Computed values

Q: What does DFT (r2SCAN) give for TaCoCu in Imma?
A: The theoretical Eg is 0.00 eV.

Task: estimate the MACE-MPA-0 (machine-learned potential) result for Be2Ge in Fm-3m (+2.25% biaxial strain in the (110) plane).
Answer: E(ε) − E(0) 7.157 meV per atom and ⟨σ∥⟩ (tension positive) 3.879 GPa

Task: estimate the hybrid DFT (HSE06) result for Al4 As2 P1 Sb1 in P3m1.
Answer: theoretical smallest direct gap 1.127 eV

Q: What does DFT (LDA) give for Ba2 Cs1 I2 P1 in P-6m2?
A: The isotropic shear modulus μ (Hill approximation) is 12.20 GPa, the VRH Young's modulus is 31.60 GPa, the elastic stiffness constant C11 is 37.02 GPa, the elastic stiffness constant C12 is 20.44 GPa and the elastic stiffness constant C13 is 16.93 GPa.

Q: What does MACE-MPA-0 (machine-learned potential) give for Be1 Cd1 Se1 Te1 in P3m1?
A: The mean atomic volume is 26.2 A^3/atom.

Q: What does DFT (PBEsol) give for HfTi3O8 (hafnium titanium oxide) in Cmmm ((010) plane strained biaxially by +1.5%)?
A: The lattice parameter a is 6.649 Å, the b-axis lattice constant is 6.559 Å, the c-axis lattice parameter is 6.117 Å, the density ρ is 5.603 g/cm3, the average nearest-neighbor distance ⟨dNN⟩ is 1.975 Å and the d_min(O–first shell) is 1.963 Å.

Task: estimate the DFT (PBE) result for Lu4CoSn8 intermetallic in Pmm2.
Answer: lattice parameter a 4.381 Å, b-axis lattice constant 4.390 Å and c-axis lattice parameter 16.43 Å

Task: estimate the HSE06@PBE result for Al4PAs3 in Pmm2 (+3% biaxial strain in the (001) plane, other dimensions held).
Answer: theoretical Eg 2.01 eV

Task: estimate the DFT (PBEsol) result for CaIrO3 in Cmcm.
Answer: magnetization M 0.12 μB per atom
When CaIrO3 (Cmcm) is measured, the saturation moment per atom is 0.008 μB (polycrystal, 5 K, SQUID magnetometry).

Q: What does DFT (PBE) give for MnZnTe2 (manganese zinc telluride) in P-3m1?
A: The average DOS within approximately ±0.2 eV of the Fermi level is 0.553 states/eV per atom, the average band velocity magnitude at EF is 4.074 10⁵ m/s, the spin polarization near EF is 0.33 % and the largest on-site spin moment is 3.973 μ_B.

Task: estimate the DFT (LDA) result for WMoO4 in Cm (at 4.5 GPa).
Answer: theoretical smallest direct gap 1.276 eV

Q: What does RPBE give for Sr2TiSnO6 (strontium titanium tin oxide) in I4/m (at a pressure of 6 GPa)?
A: The theoretical Eg is 3.37 eV.

Q: What does optB88-vdW give for MnCoNi6 intermetallic in P4/mmm ((001) plane strained biaxially by +0.8%) (remark: doubtful: it includes the strain energy of another functional's geometry)?
A: The E(ε) − E(0) is -2.449 meV per atom.

Task: estimate the DFT (PBE) result for Nb2 S3 Se1 in P3m1.
Answer: average DOS within approximately ±0.2 eV of the Fermi level 0.859 states/eV per atom

Q: What does GW (G₀W₀@PBE) give for Ga2AlP3 in P3m1 (+2% uniaxial strain along [0001], other dimensions held)?
A: The theoretical smallest direct gap is 2.596 eV.

Q: What does PW91 give for Sc3In2Ga3 intermetallic in P-6m2?
A: The average DOS within approximately ±0.2 eV of the Fermi level is 0.868 states/eV per atom.